Computed values

Calculations on trigonal Ni<sub>4</sub>Co<sub>8</sub>Pd<sub>3</sub>Pt (P3m1) with r²SCAN yield a mean density of states in a window of roughly ±0.4 eV centred on E<sub>F</sub> of 0.841 states/eV per atom, a spin polarization ratio near the Fermi energy of -67.49 % and a maximum spin magnetic moment on a single atom of 1.950 μ_B.
With MACE-MPA-0 (machine-learned potential), we obtain for Fe replacing Ta in tetragonal Ta<sub>4</sub>N<sub>5</sub> (I4/m) (1/16 substitution) a ΔE<sub>sub</sub> of 2.13 eV.
Calculations on cubic MgTl<sub>2</sub>CoF<sub>6</sub> (Fm-3m) with r²SCAN yield a spin polarization ratio near the Fermi energy of -100 % and a maximum spin magnetic moment on a single atom of 2.694 μ_B.
With GGA-PBEsol, we obtain for Hf2WTiO8 (Cmm2) a formation energy per atom of -2.94 eV/atom.
With GGA-PBEsol, we obtain for the (010) surface of Pt2AuZn6 (C2/m) (5.7 Å film) an electron work function of 4.56 eV.
Calculations on the orthorhombic Cd<sub>2</sub>HgSe<sub>2</sub>Te(010) surface (Imm2) (d<sub>slab</sub> = 11.1 Å) with r²SCAN yield a surface energy of 0.28 J m⁻².
Calculations on rhombohedral PuGa<sub>3</sub> with r²SCAN yield a mean density of states in a window of roughly ±0.4 eV centred on E<sub>F</sub> of 0.884 states/eV per atom and a maximum spin magnetic moment on a single atom of 5.007 μ_B.
With GGA-PBEsol, we obtain for RbNaPb2SbAs (Cm) an average nearest-neighbor distance around As (CN = 3) of 2.834 Å and an average nearest-neighbor distance around Sb (CN = 3) of 2.984 Å.
With r²SCAN, we obtain for monoclinic Al<sub>2</sub>SSe<sub>2</sub> (Cm) an a of 6.759 Å, a unit-cell parameter b of 11.40 Å, a c of 3.827 Å, a crystal density of 3.332 g cm⁻³, an average nearest-neighbor distance of 2.280 Å and an average nearest-neighbor distance around Al (CN = 4) of 2.367 Å.
Calculations on the (100) surface of Y2GaSi2 (Immm) (6.0 Å film) with HSE yield a mean density of states in a window of roughly ±0.2 eV centred on E<sub>F</sub> of 0.547 states/eV per atom.
With r²SCAN, we obtain for Mg2ZrNi9 (R-3m) (remark: doubtful) a spin polarization ratio near the Fermi energy of -30.46 % and a maximum spin magnetic moment on a single atom of 0.334 μ_B.
With PET-OMat-S (machine-learned potential), we obtain for Pt replacing Ag (11-fold site) in hexagonal Au<sub>2</sub>Ag<sub>7</sub> (P-62m) (1/21 substitution) a ΔE<sub>sub</sub> of -0.08 eV.
With PET-OMat-S (machine-learned potential), we obtain for Pb replacing Sn (site 2 of 3) in orthorhombic Ca<sub>2</sub>RhIr<sub>3</sub>Sn<sub>4</sub> (C222) (1/12 substitution) a ΔE<sub>sub</sub> of 1.04 eV.
Calculations on Cd replacing Mg in cubic Mg<sub>2</sub>GeO<sub>4</sub> (Fd-3m) (1/16 substitution) with GGA-PBEsol yield a ΔE<sub>sub</sub> of 4.14 eV.
With r2SCAN+D3(BJ), we obtain for the rhombohedral CsRbHCl(11-20) surface (R3m) (d<sub>slab</sub> = 9.1 Å) a calculated E<sub>g</sub>^dir of 3.337 eV.
With r²SCAN, we obtain for cubic Sr<sub>2</sub>CaRuO<sub>6</sub> (Fm-3m) (remark: not the ground state) an elastic stiffness constant C<sub>44</sub> of 27.36 GPa, a maximum spin magnetic moment on a single atom of 1.215 μ_B, a Voigt-Reuss-Hill Poisson ratio ν<sub>VRH</sub> of 0.341, a longitudinal sound velocity v<sub>l</sub> (polycrystalline) of 6.148 km/s, a v<sub>t</sub> (polycrystal) of 3.022 km/s and a Debye temperature from elastic constants of 421.6 K.
Calculations on orthorhombic MgSnN<sub>2</sub> (Pna2<sub>1</sub>) with HSE yield a crystal density of 5.136 g cm⁻³, an average nearest-neighbor distance of 2.064 Å, an a of 5.901 Å, a unit-cell parameter b of 6.864 Å, a c of 5.461 Å and an average nearest-neighbor distance around Sn (CN = 4) of 2.060 Å.
Calculations on O replacing Br in rocksalt AgBr (Fm-3m) (1/16 substitution) with HSE (remark: doubtful: the run may have ended in a false, metastable or unconverged electronic or spin state) yield a calculated width of the largest electronic gap close to E<sub>F</sub> of 1.450 eV and a calculated energy separation between the highest filled and lowest empty states of 0.000 eV. As measured, undoped AgBr (Fm-3m) has a band gap of 2.5 eV (powder, UV-vis diffuse reflectance).
Calculations on N replacing O in rhombohedral double perovskite Ba<sub>2</sub>LaIrO<sub>6</sub> (1/18 substitution) with GGA-PBEsol (remark: doubtful) yield a ΔE<sub>sub</sub> of 3.58 eV.
Calculations on the (001) surface of MnNi2 (I41/amd) (10.8 Å film) with GGA-PBEsol (remark: doubtful) yield a spin polarization ratio near the Fermi energy of 35.09 %.
Calculations on the orthorhombic Mg<sub>2</sub>MnSe<sub>3</sub>(100) surface (Imm2) (d<sub>slab</sub> = 4.2 Å) with PBEsol+DMFT (remark: not the ground state) yield a maximum dynamically screened moment of a d shell in the paramagnetic state of 4.817 μ_B and a largest instantaneous d-electron local moment of 4.836 μ_B.
With r2SCAN+rVV10, we obtain for the (100) surface of Zr4CoPt (I422) (13.0 Å film) a surface energy of 2.14 J m⁻².
With EV93, we obtain for neutral Cu in an interstitial position in rhombohedral CsRhSe<sub>2</sub> (R3m) (supercell size: 28 atoms) a total spin magnetic moment of the cell of 1.001 μ_B and a maximum spin magnetic moment on a single atom of 0.120 μ_B.
Calculations on a (110)-oriented film of Ni<sub>3</sub>InAl<sub>2</sub> (film thickness ~8 Å, plane indexed on the ordered lattice) with HSE yield an electron work function of 4.66 eV.